DFT results

[PBE+D3(BJ)] PbSnI₆ (lead tin iodide) [R3], 2D sheet, 2 layers: cleavage energy = 0.23 J/m²
[LDA] ordered In₀.₂₅Ga₀.₅Al₀.₂₅Sb [Ima2]: energy of mixing from Ga3AlSb4 and In3AlSb4 in the Amm2 structure = 7.845 meV/atom
[GGA-PBE] CuPt-ordered Ga₀.₅Al₀.₅As [R3m], Hg substituting for Al (HgAl), 1 in 7: lattice constant a = 4.069 Å, lattice constant c = 20.06 Å, mean distance from the doped site to its 4 nearest neighbours = 2.628 Å, change in volume per atom = 1.543 %
[r2SCAN+SOC] WC-type TaC: density of states within about 0.2 eV of the Fermi level = 0.742 states/eV per atom, mean Fermi velocity = 3.920 10⁵ m/s
[GGA-PBEsol] GaAlNAs [Pm]: density of states within about 0.4 eV of the Fermi level = 0.057 states/eV per atom, shear modulus (Hill average) = 57.62 GPa, Young's modulus (Hill average) = 147.5 GPa, Poisson's ratio (Hill average) = 0.280, Vickers hardness (empirical estimate) = 8.700 GPa
[GGA-PBEsol] In₆P₃As₂Sb [P1], neutral P-on-As antisite defect (PAs) (site 2 of 2), 24-atom cell, from the pure elements (remark: doubtful): defect formation energy = 0.04 eV
[r²SCAN] ordered In₀.₄Ga₀.₆As [Cm]: energy of formation = -0.41 eV per atom
[GGA-PBE] Ru2PtNi [P4mm], (110) surface, 5.7 Å film: density of states within about 0.2 eV of the Fermi level = 1.269 states/eV per atom
[PET-OMAD-S (machine-learned potential)] PdAs₂ (palladium arsenide) [Pa3̄]: energy of formation = -0.34 eV per atom
[optB88-vdW] MoReS4 [Cm]: calculated band gap = 0.00 eV
[r²SCAN] hexagonal close-packed Pb, (0001) slab, 11.7 Å film: work function = 3.83 eV [experimental value: Pb (A1 (fcc), Fm-3m): work function = 4.02 eV (thermionic emission)]
[GGA-PBEsol] Cd5SeTe4 [Cm]: calculated widest gap near the Fermi level = 0.316 eV, calculated gap between filled and empty levels = 0.316 eV [experimental value: Cd5SeTe4 (alloy, F-43m): band gap = 1.43 eV (photoluminescence)]
[AM05] LaPd₂Sb₂ (lanthanum palladium antimonide) [P4/nmm], (1 0 0) slab, 7.0 Å film (remark: doubtful): density of states within about 0.2 eV of the Fermi level = 0.533 states/eV per atom
[r²SCAN] InBP₂ [R3m]: lattice constant a = 3.670 Å, lattice constant c = 18.79 Å, density = 4.264 g/cm³, mean distance to the nearest neighbour = 2.128 Å, shortest distance between two atoms = 1.936 Å
[GGA-PBEsol] Ta₂NbWO₈ (tantalum niobium tungsten oxide) [Pmmm]: volume = 11.5 Å³ per atom
[MS2] Ga₂InP₃ (gallium indium phosphide) [P3m1], Ge substituting for Ga (GeGa) (site 1 of 2), 1 in 8 (remark: doubtful: it includes the strain energy of another functional's geometry): substitution energy = 1.55 eV